Simulation summary

r²SCAN+rVV10 run on ilmenite NiTiO3 (R-3) (remark: not the ground state) finished: maximum site-projected spin moment = 1.657 Bohr magnetons [lab value: ordered moment = 2.25 μB (powder, for Ni, neutron diffraction)]
HSE run on tetragonal NbPt6Sn (P4/mmm), neutral missing Sn atom (v_Sn), 32-atom cell, from the pure elements (remark: doubtful: it includes the strain energy of another functional's geometry) finished: energy of formation = 1.18 eV
r²SCAN run on MgCdZn3O5 (Cm), neutral Mg interstitial, 30-atom cell, from the pure elements finished: energy of formation = 0.41 eV
HSE run on orthorhombic Cu2GeSe3(100) surface (Cmc21), 17.5 Å film finished: theoretical bandgap energy = 1.21 eV [lab value: bulk Cu2GeSe3 (Imm2): band gap = 0.78 eV]
HSE run on tetragonal K5AuI4(001) surface (I4/mmm), 17.3 Å film finished: valence band maximum below the vacuum level = 5.42 eV
PET-OMAD-S (machine-learned potential) run on Zn2GeTe4 (C2) finished: volume = 29.0 Å³/atom
r²SCAN+rVV10 run on rhombohedral GeSb2Te4 (R3m), In-for-Sb substitution (In_Sb) (site 2 of 2), 1 in 8 finished: ΔE_sub = -0.70 eV
r²SCAN run on IrPt3Sb8 (R-3), neutral Sb vacancy (next to 3 Pt and 1 Sb), 24-atom cell, from the pure elements finished: energy of formation = 2.74 eV
r²SCAN run on InGa2BAs4 (Cm), (010) surface, 7.8 Å film finished: valence band maximum below the vacuum level = 5.21 eV
SG4 run on ScNiC2 (P4/nmm), (100) surface, 5.0 Å film finished: vacuum work function = 3.68 eV
r²SCAN run on tetragonal MnFeGa (I4mm) (remark: doubtful: it relaxed to a cell whose proportions differ from the given one's by over 8%) finished: bulk modulus B = 119 GPa
GGA-PBEsol run on triclinic RuSi4P4 (P1), Pb-for-Si substitution (Pb_Si) (site 2 of 4), 1 in 16 (remark: doubtful: the cell isn't fully relaxed) finished: ΔE_sub = 1.86 eV
N12 run on cubic NbO (Pm-3m), Sc-for-Nb substitution (Sc_Nb), 1 in 12 finished: ΔE_sub = -1.42 eV
PET-OMAD-S (machine-learned potential) run on orthorhombic Cd3ZnSSe3 (Amm2), neutral missing Se atom (v_Se) (next to 3 Cd and 1 Zn), 32-atom cell, from the pure elements finished: energy of formation = 2.53 eV
r²SCAN-L run on tetragonal ZrAuGa2 (P4/mmm), Cd-for-Ga substitution (Cd_Ga), 1 in 16 finished: DOS within ~0.4 eV of EF = 0.400 states/eV per atom
r²SCAN+SOC run on orthorhombic ordered Hf0.5Zr0.5Ge (Pmc21) (remark: doubtful: it includes the strain energy of another functional's geometry) finished: heat of formation = -0.79 eV per atom